Simulation summary

Crystal & Space group & Case & measured & Method & Remark & Result \\
\hline
rhombohedral LaAlO3 & - & - & electronic permittivity = 4.51 (perovskite, single crystal, FTIR reflectivity with factorized TO-LO fit) & PBE & - & lowest zone-centre optic mode frequency (negative when imaginary) 27.09 1/cm; direction-averaged optical dielectric constant 4.703 \\
Sc2CuSiN4 & P-6m2 & - & - & PET-OMAD-S (machine-learned potential) & - & lowest zone-centre optic mode frequency (negative when imaginary) 118.1 1/cm \\
Sb2S3 & R-3m & - & - & PET-OMAD-S+D3(BJ) (machine-learned potential) & - & lowest zone-centre optic mode frequency (negative when imaginary) 55.47 1/cm \\
ordered Si0.5Sn0.5 & P-3m1 & - & - & PBE & - & lowest zone-centre optic mode frequency (negative when imaginary) 51.37 1/cm \\
SnZnSeTe & P3m1 & - & - & PBEsol & - & lowest zone-centre optic mode frequency (negative when imaginary) 22.06 1/cm \\
YGaAl2N4 & Cm & - & - & PET-OMat-S (machine-learned potential) & - & lowest zone-centre optic mode frequency (negative when imaginary) 126.6 1/cm \\
Al2NP & P3m1 & +2% (0001) biaxial strain, out-of-plane dimension fixed & - & r2SCAN & - & lowest zone-centre optic mode frequency (negative when imaginary) 160.6 1/cm \\
cubic ZnS & - & +3% equibiaxial strain in (001) & - & PBE & - & lowest zone-centre optic mode frequency (negative when imaginary) 247.5 1/cm \\
YInN2 & R-3m & - & - & PBEsol & - & lowest zone-centre optic mode frequency (negative when imaginary) 108.5 1/cm; direction-averaged optical dielectric constant 8.817; direction-averaged n(0) 2.969 \\
CsCl-type NiAl & - & uniaxial [001] strain of -1.6% & - & PBE & - & lowest zone-centre optic mode frequency (negative when imaginary) 290.3 1/cm \\
ordered Cd0.75Zn0.25S0.75Se0.25 & R3m & +0.8% equibiaxial strain in (10-10) & - & PBEsol & - & lowest zone-centre optic mode frequency (negative when imaginary) 50.00 1/cm \\
Sn3N4 & I-43d & - & - & PBEsol & - & lowest zone-centre optic mode frequency (negative when imaginary) 73.94 1/cm \\
CdSiN2 & P3m1 & - & - & optB88-vdW & - & lowest zone-centre optic mode frequency (negative when imaginary) 121.2 1/cm \\
MoSe2 & - & 2D form & - & GFN1-xTB (tight binding) & - & lowest zone-centre optic mode frequency (negative when imaginary) 140.3 1/cm \\
MgCoO2 & P3m1 & - & - & PET-OMat-S (machine-learned potential) & not the ground state & lowest zone-centre optic mode frequency (negative when imaginary) 127.8 1/cm \\
W2Ni2CS & Pmn21 & - & - & SevenNet-0 (machine-learned potential) & - & lowest zone-centre optic mode frequency (negative when imaginary) -59.71 1/cm \\